Simulation summary

compound  symmetry  functional  remark  result  measured
FeS  Pnma  DFT (r2SCAN)  -  largest atomic magnetic moment 3.13 μ_B; magnetization 0.00 T; Fermi-level spin polarization magnitude 0.0 %; energy advantage of parallel spin alignment over the best alternative arrangement -195.3 meV per magnetic atom  FeS (P-62c): ordered moment 3.21 μB (for Fe)
Ni3Li5O8  Cm  hybrid DFT (HSE06)  -  largest atomic magnetic moment 1.62 μ_B; magnetization 0.00 T; energy advantage of parallel spin alignment over the best alternative arrangement -21 meV per magnetic atom  -
α-CoI2  P-3m1  r2SCAN+U+rVV10  -  largest atomic magnetic moment 2.62 μ_B; magnetization 0.00 T; energy advantage of parallel spin alignment over the best alternative arrangement -4 meV per magnetic atom  -
RbMn2CuAs2  P4/nmm  DFT (r2SCAN)  -  largest atomic magnetic moment 4.01 μ_B; magnetization 0.00 T; energy advantage of parallel spin alignment over the best alternative arrangement -366 meV per magnetic atom  -
GaNi3Mg2O8  C2/m  DFT (r2SCAN)  the magnetic order is undecided  largest atomic magnetic moment 0.87 μ_B; magnetization 0.25 T; Fermi-level spin polarization magnitude 100 %; energy advantage of parallel spin alignment over the best alternative arrangement 2 meV per magnetic atom  -
NiPrBaO4  Amm2  DFT (r2SCAN)  4f moments left out  largest atomic magnetic moment 1.32 μ_B; magnetization 0.00 T; energy advantage of parallel spin alignment over the best alternative arrangement -62 meV per magnetic atom  -
K4Mn3O6H2  C2  DFT (r2SCAN)  -  largest atomic magnetic moment 3.91 μ_B; magnetization 0.25 T; energy advantage of parallel spin alignment over the best alternative arrangement -331 meV per magnetic atom  -
Mo2Fe2O9  I4/m  r2SCAN+U  -  largest atomic magnetic moment 3.69 μ_B; magnetization 0.00 T; energy advantage of parallel spin alignment over the best alternative arrangement -187.1 meV per magnetic atom  -
MnThSi  P4/nmm  DFT (r2SCAN)  -  largest atomic magnetic moment 3.50 μ_B; magnetization 0.00 T; Fermi-level spin polarization magnitude 0.0 %; energy advantage of parallel spin alignment over the best alternative arrangement -145 meV per magnetic atom  -
V3ScKO5  Pm  r2SCAN+U  -  largest atomic magnetic moment 2.22 μ_B  -
Np2In5Sn  Pbam  DFT (r2SCAN)  -  largest atomic magnetic moment 3.84 μ_B; magnetization 0.00 T; Fermi-level spin polarization magnitude 0.0 %; energy advantage of parallel spin alignment over the best alternative arrangement -165 meV per magnetic atom  -
CoLi2I2Cl2  Cmmm  r2SCAN+rVV10  -  largest atomic magnetic moment 2.53 μ_B; magnetization 0.00 T; energy advantage of parallel spin alignment over the best alternative arrangement -11 meV per magnetic atom  -
trirutile-type MoLi2F6  -  r2SCAN+U  the magnetic order is undecided  largest atomic magnetic moment 1.11 μ_B; magnetization 0.23 T; energy advantage of parallel spin alignment over the best alternative arrangement 0.0 meV per magnetic atom  -
InNiNaF6  P312  r2SCAN+U  the magnetic order is undecided  largest atomic magnetic moment 1.75 μ_B; magnetization 0.19 T; energy advantage of parallel spin alignment over the best alternative arrangement 0.0 meV per magnetic atom  -
RuW2B2  Immm  DFT (r2SCAN)  -  largest atomic magnetic moment 0.23 μ_B; magnetization 0.00 T; Fermi-level spin polarization magnitude 0.0 %; energy advantage of parallel spin alignment over the best alternative arrangement -3 meV per magnetic atom  -
GaEuGe  P6_3/mmc  DFT (r2SCAN)  -  largest atomic magnetic moment 6.80 μ_B; magnetization 0.00 T; Fermi-level spin polarization magnitude 0.0 %; energy advantage of parallel spin alignment over the best alternative arrangement -9 meV per magnetic atom  -
CoCsF4  P4/mmm  DFT-PBE  -  largest atomic magnetic moment 2.85 μ_B; magnetization 0.00 T; energy advantage of parallel spin alignment over the best alternative arrangement -222 meV per magnetic atom  -
Cu2YGdTe4  Cccm  DFT (r2SCAN)  -  largest atomic magnetic moment 7.01 μ_B; magnetization 0.00 T; energy advantage of parallel spin alignment over the best alternative arrangement -4 meV per magnetic atom  -
Mn  Im-3m  DFT (r2SCAN)  -  largest atomic magnetic moment 3.84 μ_B; magnetization 0.00 T; Fermi-level spin polarization magnitude 0.0 %; energy advantage of parallel spin alignment over the best alternative arrangement -259.3 meV per magnetic atom  Mn (α, I-43m): ordered moment 0.48 μB (for Mn, site III2, noncollinear antiferromagnetic state, Freeman-Watson form factor, neutron diffraction)
FeCsOSe  Ima2  DFT (r2SCAN)  -  largest atomic magnetic moment 3.29 μ_B; magnetization 0.00 T; energy advantage of parallel spin alignment over the best alternative arrangement -518 meV per magnetic atom  -
NiCs2Sb2  Immm  DFT (r2SCAN)  the magnetic order is undecided  largest atomic magnetic moment 0.50 μ_B; magnetization 0.00 T; Fermi-level spin polarization magnitude 0.0 %; energy advantage of parallel spin alignment over the best alternative arrangement -1 meV per magnetic atom  -
TaNiBa2O6  R-3m  DFT (r2SCAN)  the magnetic order is undecided  largest atomic magnetic moment 1.69 μ_B; magnetization 0.00 T; energy advantage of parallel spin alignment over the best alternative arrangement 0.0 meV per magnetic atom  -
V2NaF6  Pmn2_1  DFT (r2SCAN)  -  largest atomic magnetic moment 1.90 μ_B; magnetization 0.51 T; Fermi-level spin polarization magnitude 100 %; energy advantage of parallel spin alignment over the best alternative arrangement 4 meV per magnetic atom  -
VF3  R-3c  DFT-PBE  -  largest atomic magnetic moment 1.53 μ_B; magnetization 0.43 T; Fermi-level spin polarization magnitude 100 %; energy advantage of parallel spin alignment over the best alternative arrangement 21 meV per magnetic atom  -
MoVFeO7  R3  DFT (r2SCAN)  -  largest atomic magnetic moment 3.87 μ_B; magnetization 0.00 T; energy advantage of parallel spin alignment over the best alternative arrangement -13 meV per magnetic atom  MoVFeO7 (P-1): ordered moment 4 μB (for Fe, at 4 K, by neutron diffraction)
VBa2Sb2  Ibam  r2SCAN+rVV10  -  largest atomic magnetic moment 2.56 μ_B; magnetization 0.19 T; Fermi-level spin polarization magnitude 100 %; energy advantage of parallel spin alignment over the best alternative arrangement 9.6 meV per magnetic atom  -
Gd3BSb  Pm-3m  DFT (r2SCAN)  -  largest atomic magnetic moment 7.02 μ_B; magnetization 1.99 T; Fermi-level spin polarization magnitude 40 %; energy advantage of parallel spin alignment over the best alternative arrangement 17.7 meV per magnetic atom  -
AcPo  Pm-3m  DFT-PBE  -  largest atomic magnetic moment 0.13 μ_B; magnetization 0.05 T; Fermi-level spin polarization magnitude 6 %; energy advantage of parallel spin alignment over the best alternative arrangement 0.0 meV per magnetic atom  -
FeNaS2  P4_12_12  DFT (r2SCAN)  -  largest atomic magnetic moment 3.41 μ_B; magnetization 0.00 T; energy advantage of parallel spin alignment over the best alternative arrangement -493 meV per magnetic atom  -
PdCoRb2Cl6  P4/mmm  r2SCAN+U+rVV10  -  largest atomic magnetic moment 2.61 μ_B; magnetization 0.00 T; energy advantage of parallel spin alignment over the best alternative arrangement -91 meV per magnetic atom  -
V2SiB2  Cmmm  DFT (r2SCAN)  -  largest atomic magnetic moment 0.44 μ_B; magnetization 0.00 T; Fermi-level spin polarization magnitude 0.0 %; energy advantage of parallel spin alignment over the best alternative arrangement -1 meV per magnetic atom  -
NiFe3Y2Ge2Si2  C2  DFT (r2SCAN)  -  largest atomic magnetic moment 2.60 μ_B; magnetization 0.55 T; Fermi-level spin polarization magnitude 10 %; energy advantage of parallel spin alignment over the best alternative arrangement 10.8 meV per magnetic atom  -